Calculated properties

- thortveitite-type In2Ge2O7, 3 GPa: DFT (PBEsol) V/N 12.8 Å³ per atom [experiment: In2Ge2O7 (C2/m) at ambient pressure: volume 12.73 Å³/atom (300 K, diffraction)]
- SiSn (space group P3m1), -1% biaxial strain in the (0001) plane: DFT (PBE) V/N 27.4 Å³ per atom
- CdSnPbCl6 (space group No. 149): DFT (PBEsol) V/N 27.9 Å³ per atom
- Fe2CoPt (space group No. 47): DFT (PBEsol) V/N 12.2 Å³ per atom